DFT results

[DFT-HSE06] cubic Ca₃GeS (No. 221): calculated direct gap E_g,dir = 0.427 eV
[vdW-DF-C09] AlB5N6 (Pm) (remark: doubtful: it relaxed to a cell whose proportions differ from the given one's by over 8%): calculated direct gap E_g,dir = 2.312 eV
[revPBE] orthorhombic GaAl₃P₃As (No. 25): calculated direct gap E_g,dir = 1.701 eV
[HSE06@PBE] cubic magnesium cadmium telluride Mg₃CdTe₄ (No. 215): calculated direct gap E_g,dir = 2.505 eV; vs experiment: Mg3CdTe4 (alloy, F-43m): band gap = 2.8 eV (film)